Computed values

When Ru$_{2}$AlTi (space group P4/mmm, #123) is calculated with GGA-PBEsol, the electronic DOS in a window of about ±0.2 eV centered on the Fermi energy is 0.630 states/eV per atom, the average electron speed at the Fermi level is 3.820 10⁵ m/s, the Hill shear modulus is 105.0 GPa, the Hill Young's modulus E$_{H}$ is 273.1 GPa, the second-order elastic constant C$_{11}$ is 394.6 GPa and the second-order elastic constant C$_{12}$ is 137.7 GPa.
When Pb$_{2}$NH (space group R-3m, #166) is calculated with PET-OMAD-S (machine-learned potential), the formation energy from the elements is 0.5 eV atom⁻¹.
We ran GGA-PBEsol on zinc-blende GaSb (space group F-43m) and found that its lattice parameter along the a axis is 6.108 Å, its mass density is 5.581 g cm⁻³, its mean nearest-neighbour distance is 2.645 Å, its minimum first-shell coordination distance d$_{min}$ of Ga is 2.645 Å and its d$_{max}$ from Ga to its first coordination shell is 2.645 Å. As measured, it has a = 6.096 Å (300 K) and a density of 5.614 g/cm³ (zincblende).
When 3R-CaSi$_{2}$ (space group R-3m, #166) (uniaxial [11-20] strain of -1.2%) is calculated with r²SCAN, the atomic volume is 22 Å3/atom. Measurements on unstrained CaSi2 (P-3m1) find a volume of 22.25 Å³/atom (diffraction).
We ran PBE0@PBE on ZnCdMgS$_{3}$ (space group P3m1, #156) and found that its computed band gap is 3.5 eV.
When ordered Rb$_{0.5}$K$_{0.5}$MgF$_{3}$ (space group Fm-3m, #225) is calculated with PBE+D4 (remark: doubtful), the directionally averaged hole effective mass (harmonic mean) is 2.670 m0.
When CoVSi (space group F-43m, #216) is calculated with LDA, the computed min. direct gap is 0.942 eV.
When ordered Ga$_{0.75}$Al$_{0.25}$P (space group P-4m2, #115) is calculated with PET-OMAD-S (machine-learned potential), the Hill shear modulus is 44.02 GPa, the Hill Young's modulus E$_{H}$ is 111.5 GPa, the second-order elastic constant C$_{11}$ is 147.1 GPa, the second-order elastic constant C$_{12}$ is 31.33 GPa, the second-order elastic constant C$_{13}$ is 59.51 GPa and the second-order elastic constant C$_{33}$ is 119.4 GPa.